[GGA-PBE] TiSiC2 (P63mc): theoretical minimum direct band gap = 1.236 eV
[DFT-LDA] CoCu (P2/m): magnetic moment = 0.73 Bohr magnetons per atom
[GGA-PBEsol] NaFeO2 (sodium ferrite) (C2/m), (001)-plane biaxial strain: +1%: magnetic moment = 0.00 Bohr magnetons per atom [measured: unstrained NaFeO2 (R-3m): saturation moment per atom = 1.25 μB (in a saturating field, pulsed-field magnetization to 25 T)]
[vdW-DF2] CaSrO4 (I422), uniaxially strained by -1.5% along [001] (remark: without LO-TO splitting): top zone-centre optical mode = 741 cm-1
[DFT-LDA] CePtSi2 (Cmcm), (100)-plane biaxial strain: +1%: magnetic moment = 0.06 Bohr magnetons per atom
[Stillinger-Weber (force field)] CdHgSSe (R3m), uniaxially strained by +1.6% along [0001] (remark: without LO-TO splitting): top zone-centre optical mode = 341 cm-1
[GGA-PBE] ScInO2Se (P2/m), at p = 5 GPa: theoretical Eg = 0.00 eV
[PBE+U] KTl2NiF6 (C2/m): magnetic moment = 0.30 Bohr magnetons per atom
[PET-OMat-S (machine-learned potential)] Sc4InAl3N8 (C2/m), uniaxially strained by +1% along [100]: volume per atom = 10.6 Å³ per atom
[r²SCAN] Ca2TiSnO6 (P4/mmm), at p = 3 GPa: volume per atom = 12.1 Å³ per atom
[r²SCAN] NaYbS2 (R-3m): electron effective mass = 0.51 mₑ
[r²SCAN] SnSrHf2O6 (Amm2): volume per atom = 14.2 Å³ per atom
[PET-OMAD-S (machine-learned potential)] TiHfCN (P4/mmm), uniaxially strained by -0.8% along [001] (remark: without LO-TO splitting): top zone-centre optical mode = 627 cm-1
[MEAM (force field)] Co7Cu3 (Amm2): lowest ω_opt(Γ) (< 0 if imaginary) = 78.32 cm-1
[MACE-MPA-0 (machine-learned potential)] SnSiO4 (Fmmm): volume per atom = 23.3 Å³ per atom
[GGA-PBEsol] ilmenite-type MnNiO3: magnetic moment = 0.20 Bohr magnetons per atom [measured: saturation moment per atom = 0.14 μB (ilmenite, approximate, per formula unit)]
[AM05] Hg2SnS2Te (Imm2): volume per atom = 23.9 Å³ per atom
[GGA-PBEsol] BiInSe3, atomically thin sheet, strained +1.5% along both in-plane axes: theoretical minimum direct band gap = 1.396 eV
[PET-OMat-S (machine-learned potential)] cobalt pentlandite (Co9S8), uniaxially strained by -1% along [001]: strain energy Es = 0.586 meV/atom, uniaxial stress (tension positive) = -1.357 GPa
[GGA-PBEsol] MgMnSeTe (Pmm2) (remark: not the ground state): formation energy = -0.52 eV atom⁻¹
[GGA-PBEsol] LiMnRhO4 (Imma), uniaxially strained by +1% along [100]: electron effective mass = 1.30 mₑ
[GGA-PBE] wurtzite indium antimonide, initialized in the wurtzite phase: C44 = 15.33 GPa, VRH Poisson's ratio = 0.282, empirically estimated Vickers hardness = 2.823 GPa, vL (polycrystal) = 3.384 km/s, polycrystalline shear wave velocity = 1.865 km/s, elastic Debye temperature θD = 186.4 K [measured: InSb (F-43m): Poisson's ratio = 0.298 (isotropic average of measured elastic constants), longitudinal speed of sound = 3.59 km/s (293 K), transverse speed of sound = 1.91 km/s (293 K); InSb (sphalerite, F-43m): Vickers hardness = 2.2 GPa (50 g load); InSb (zincblende, F-43m): Debye temperature = 204 K (250 K, calorimetric, specific heat)]
[DFT-LDA] PbTiN2 (P-6m2): density of states within about 0.2 eV of the Fermi energy = 0.889 states/eV per atom, average electron speed at the Fermi level = 2.488 10⁵ m/s, spin polarization near the Fermi level = 18.11 %, largest atomic spin magnetic moment = 0.425 Bohr magnetons
[DFT-LDA] Ge3SSeTe (P3m1): mass density = 5.809 g/cm³, mean nearest-neighbor separation = 2.673 angstrom, cell parameter a = 3.928 angstrom, cell length c = 9.767 angstrom, avg. NN distance at the Ge site (6 neighbors) = 2.800 angstrom